kesterite Cu2ZnGeS4 (space group I-4), on the r2SCAN structure; r²SCAN with independent particles and HSE06's gap, where absorption reaches 1 per μm; calculated optical gap 1.99 eV; vs measured: band gap = 2.11 eV (10 K, optical transmission)
HgIn2Se4 (space group I-4), on the r2SCAN+rVV10 structure; r²SCAN+rVV10 with independent particles and HSE06's gap, where absorption reaches 1 per μm; calculated optical gap 1.49 eV; vs measured: band gap = 1.58 eV (experimental column of Table 2)
orthorhombic Cs2ZnGe3Te8 (space group P212121), geometry from r2SCAN plus rVV10 nonlocal correlation; G0W0 and the Wannier-Mott model, for the lowest exciton, which may be dark or indirect (remark: with the binding by the Wannier–Mott model); calculated optical gap 1.36 eV; vs measured: band gap = 1.07 eV (orthorhombic)
monoclinic RbAuI3 (space group C2/m), geometry from r2SCAN plus rVV10 nonlocal correlation; G0W0 and the Wannier-Mott model, for the lowest exciton, which may be dark or indirect (remark: with the binding by the Wannier–Mott model); calculated optical gap 1.00 eV; vs measured: band gap = 1.11 eV (distorted double perovskite, monoclinic, powder absorption spectroscopy)